First-principles data

At the PBEsol level, rhombohedral LaAlO3 (space group R-3c, No. 167) ((10-10) biaxial strain, ε = +1.6%) (remark: doubtful: a label or description may not fit the structure that was computed) shows a κL perpendicular to c at 300 K of 8.094 W m⁻¹ K⁻¹ and a c-axis κ_lat at 300 K of 7.884 W m⁻¹ K⁻¹. Experimentally, unstrained LaAlO3 (R-3c) has a thermal conductivity of 9 W/(m K) (295 K) and a thermal conductivity of 11.5 W/(m K) (295 K, dc heated bar).

According to PBEsol, ordered Zn0.5Cd0.5S (space group P-4m2, No. 115) has a κL perpendicular to c at 300 K of 15.47 W m⁻¹ K⁻¹, a c-axis κ_lat at 300 K of 13.91 W m⁻¹ K⁻¹ and an isotopically pure lattice thermal conductivity κ_pure at 300 K, averaged over x, y and z of 16.03 W m⁻¹ K⁻¹.

At the PBEsol level, CaPbTe2 (space group R-3m, No. 166) (remark: doubtful) shows a κL perpendicular to c at 300 K of 2.361 W m⁻¹ K⁻¹.

According to PBEsol, Cd5HgS6 (space group P31m, No. 157) (remark: doubtful) has a κL perpendicular to c at 300 K of 3.780 W m⁻¹ K⁻¹ and an isotopically pure lattice thermal conductivity κ_pure at 300 K, averaged over x, y and z of 4.049 W m⁻¹ K⁻¹.

At the PBEsol level, BeZnS2 (space group P-4m2, No. 115) shows a κL perpendicular to c at 300 K of 32.95 W m⁻¹ K⁻¹ and a c-axis κ_lat at 300 K of 22.34 W m⁻¹ K⁻¹.

According to r2SCAN, In3GaAs3Bi (space group R3m, No. 160) (remark: doubtful; metallic, and in good metals electrons carry most of the heat; the lattice part leaves out scattering by electrons, so may be too high) has a κL perpendicular to c at 300 K of 12.75 W m⁻¹ K⁻¹.

According to PBEsol, SnPbTe2 (space group R-3m, No. 166) (remark: doubtful) has a κL perpendicular to c at 300 K of 1.860 W m⁻¹ K⁻¹. In experiments on Pb0.5Sn0.5Te (alloy, Fm-3m), the thermal conductivity is 0.77 W/(m K) (295 K, less the electrons' part).

According to PBEsol, Cd5HgTe6 (space group P31m) (remark: doubtful) has a κL perpendicular to c at 300 K of 2.050 W m⁻¹ K⁻¹.

At the r2SCAN level, ordered Cd0.5Hg0.5Se (space group P3m1, No. 156) (4/4 SL) shows a κL perpendicular to c at 300 K of 0.976 W m⁻¹ K⁻¹.

At the r2SCAN+rVV10 level, r-BN (space group R3m, No. 160) (remark: doubtful: two programs disagree under rev-vdW-DF2) shows a κL perpendicular to c at 300 K of 385.5 W m⁻¹ K⁻¹ and a c-axis κ_lat at 300 K of 9.393 W m⁻¹ K⁻¹. Measurements on BN (h-BN, P63/mmc) find a thermal conductivity of 602 W/(m K) (in the basal plane, 298 K, trilayer, uncertainty 247). Measurements on BN (hexagonal (α-BN), P63/mmc) find a thermal conductivity of 2.9 W/(m K) (along c).

At the PBEsol level, In8Bi3P5 (space group I-4m2) (remark: metallic, and in good metals electrons carry most of the heat; the lattice part leaves out scattering by electrons, so may be too high) shows a κL perpendicular to c at 300 K of 3.583 W m⁻¹ K⁻¹ and a c-axis κ_lat at 300 K of 3.179 W m⁻¹ K⁻¹.

At the PBEsol level, ordered ZnSe0.5S0.5 (space group P-4m2, No. 115) (4/4 SL) shows a κL perpendicular to c at 300 K of 14.46 W m⁻¹ K⁻¹, a c-axis κ_lat at 300 K of 10.95 W m⁻¹ K⁻¹ and an isotopically pure lattice thermal conductivity κ_pure at 300 K, averaged over x, y and z of 13.90 W m⁻¹ K⁻¹.

At the PBEsol level, ordered Sn0.5Ge0.5O2 (space group I-4m2, No. 119) ((001) biaxial strain, ε = +2%) (remark: doubtful: two programs disagree under PBEsol) shows a κL perpendicular to c at 300 K of 6.503 W m⁻¹ K⁻¹.

According to r2SCAN, ScAuO2 (space group R-3m, No. 166) (remark: doubtful: two programs disagree under PBEsol) has a κL perpendicular to c at 300 K of 16.21 W m⁻¹ K⁻¹ and a c-axis κ_lat at 300 K of 24.48 W m⁻¹ K⁻¹.

According to r2SCAN, InGa2Bi3 (space group I-4m2) (remark: doubtful; metallic, and in good metals electrons carry most of the heat; the lattice part leaves out scattering by electrons, so may be too high) has a κL perpendicular to c at 300 K of 7.283 W m⁻¹ K⁻¹.

According to PBEsol, ordered Ge0.5Si0.5C (space group R3m, No. 160) (at 5 GPa) (remark: doubtful: two programs disagree under PBEsol) has a κL perpendicular to c at 300 K of 231.2 W m⁻¹ K⁻¹.

At the PBEsol level, ZnHg2SeTe2 (space group P3m1, No. 156) (remark: doubtful: two programs disagree under PBEsol) shows a κL perpendicular to c at 300 K of 1.554 W m⁻¹ K⁻¹.

According to PBEsol, Pb3MgSe2Te2 (space group R3m, No. 160) (remark: doubtful) has a κL perpendicular to c at 300 K of 0.803 W m⁻¹ K⁻¹.

At the r2SCAN level, ordered Mg0.25Hg0.75Se (space group I-42m, No. 121) (remark: doubtful) shows a κL perpendicular to c at 300 K of 0.546 W m⁻¹ K⁻¹.

At the r2SCAN level, LaTi2TaO8 (space group I-4m2, No. 119) (remark: doubtful) shows a κL perpendicular to c at 300 K of 2.712 W m⁻¹ K⁻¹.

According to r2SCAN, ScCu2InO4 (space group P-3m1, No. 164) (remark: doubtful: two programs disagree under PBEsol) has a κL perpendicular to c at 300 K of 19.58 W m⁻¹ K⁻¹ and an isotopically pure lattice thermal conductivity κ_pure at 300 K, averaged over x, y and z of 22.59 W m⁻¹ K⁻¹.

According to PBEsol, CaZrV2O8 (space group I-4m2) (remark: doubtful) has a κL perpendicular to c at 300 K of 5.249 W m⁻¹ K⁻¹.

According to r2SCAN, wurtzite CdSe (space group P6_3mc, No. 186) ([1-100], [0001] shear strain component = +2.25%) (remark: doubtful) has a κL perpendicular to c at 300 K of 7.299 W m⁻¹ K⁻¹. When unstrained CdSe (hexagonal, point group 6mm, P63mc) is measured, the thermal conductivity is 6.2 W/(m K) (single crystal, in the basal plane, 293 K).

According to r2SCAN, AgCuHgSnSe4 (space group I-4, No. 82) (remark: doubtful) has a κL perpendicular to c at 300 K of 1.031 W m⁻¹ K⁻¹.

At the PBEsol level, Ag2GaBSe4 (space group I-4) (remark: doubtful) shows a κL perpendicular to c at 300 K of 0.984 W m⁻¹ K⁻¹.

At the r2SCAN level, Cu2GaAlO4 (space group P-6m2) (remark: doubtful) shows a κL perpendicular to c at 300 K of 28.08 W m⁻¹ K⁻¹.

According to PBEsol, PbO (space group I4/m, No. 87) (remark: doubtful: two programs disagree under PBEsol) has a κL perpendicular to c at 300 K of 0.707 W m⁻¹ K⁻¹. When PbO (phase not stated) is measured, the thermal conductivity is 2.9 W/(m K) (polycrystal, 311 K).

According to r2SCAN, anatase TiO2 (+0.8% uniaxial deformation along [001]) (remark: doubtful: two programs disagree under PBEsol) has a κL perpendicular to c at 300 K of 11.62 W m⁻¹ K⁻¹ and an isotopically pure lattice thermal conductivity κ_pure at 300 K, averaged over x, y and z of 10.12 W m⁻¹ K⁻¹. When TiO2 (I41/amd) is measured, the thermal conductivity is 13.9 W/(m K) (film, 345 nm, in the basal plane, 295 K, beam-offset time-domain thermoreflectance).

At the r2SCAN level, ordered Ga0.5Al0.5N (space group R-3m, No. 166) (+2.4% uniaxial deformation along [11-20]) (remark: doubtful: two programs disagree under PBEsol) shows a κL perpendicular to c at 300 K of 15.79 W m⁻¹ K⁻¹.

According to r2SCAN, ordered CdSe0.5S0.5 (space group P-4m2, No. 115) (3/3 SL) has a κL perpendicular to c at 300 K of 7.623 W m⁻¹ K⁻¹.